Simulation summary

crystal & symmetry & system & method & remark & result & experiment \\
\hline
MoSnZr$_{2}$S$_{8}$ & P2/m, monoclinic & - & rVV10 & - & mean distance from the S site to its 3 nearest neighbours 2.573 Å & - \\
VHf$_{3}$O$_{8}$ & Amm2, orthorhombic & - & PET-OMat-S (machine-learned potential) & - & lowest optical phonon at the zone centre (negative if imaginary) -82.73 cm⁻¹ & - \\
Mo2Se3Te & P3m1 & -1.2% biaxial strain in the (0001) plane & DFT (LDA) & - & hole mass (harmonic mean over directions) 1.458 m_e & - \\
Sn$_{3}$Ge$_{4}$Se$_{4}$Te$_{3}$ & R3m, rhombohedral & - & rev-vdW-DF2 & - & computed smallest direct gap 0.244 eV & - \\
PbSO3 & P21/m & +2.25% biaxial strain in the (010) plane & PET-MAD-S 1.6 (machine-learned potential) & - & volume 15.2 Å³ per atom & unstrained PbSO3 (P21/m): volume 14.77 Å³/atom (diffraction) \\
Ir$_{6}$ScBaSi$_{4}$ & P6/mmm, hexagonal & - & DFT-PBE & doubtful: it includes the strain energy of another functional's geometry & formation energy -0.63 eV per atom & - \\
ZnCuRh4O8 & F-43m & -3.6% biaxial strain in the (111) plane, other dimensions held & PBE+U & - & computed band gap 0.00 eV & - \\
PtOS & P3m1, trigonal & - & rVV10 & - & formation energy -0.50 eV per atom & - \\
NiPtCoFe & Pmmm, orthorhombic & - & DFT-PBE & - & formation energy -0.15 eV per atom & - \\
BaPdO2 & P4/mmm & - & DFT-PBEsol & - & elastic constant C33 142.3 GPa; elastic constant C44 48.98 GPa; Poisson's ratio (Hill average) 0.277; longitudinal speed of sound in a polycrystal 5.157 km/s; transverse speed of sound in a polycrystal 2.863 km/s; elastic Debye temperature 379.1 K & - \\
Ti$_{2}$TaBa$_{3}$O$_{9}$ & P4/mmm, tetragonal & - & SevenNet-l3i5 (machine-learned potential) & - & volume 13.6 Å³ per atom & - \\
Ni$_{2}$CoFe$_{5}$B$_{8}$ & Pm, monoclinic & -2% uniaxial strain along [100] & DFT-PBEsol & - & lattice constant a 5.132 Å; lattice constant b 3.027 Å; lattice constant c 7.874 Å; density 7.357 g/cm³; mean distance to the nearest neighbour 1.952 Å; shortest distance from Co to its first shell of neighbours 2.080 Å & - \\
ScNbO4 & P-4m2 & at 6 GPa & GLLB-SC & - & hole mass (harmonic mean over directions) 1.462 m_e & - \\
InLi3H8N4 & I-4 & - & DFT-PBEsol & - & electron effective mass 1.15 electron masses & - \\
Ti$_{2}$GeO$_{6}$ & C222, orthorhombic & +2.4% uniaxial strain along [100], other dimensions held & DFT-PBEsol & - & static dielectric constant 7.2 & - \\
CdK$_{6}$Cl$_{8}$ & Fm$\bar{3}$m, cubic & - & DFT-PBE & - & computed band gap 4.07 eV & - \\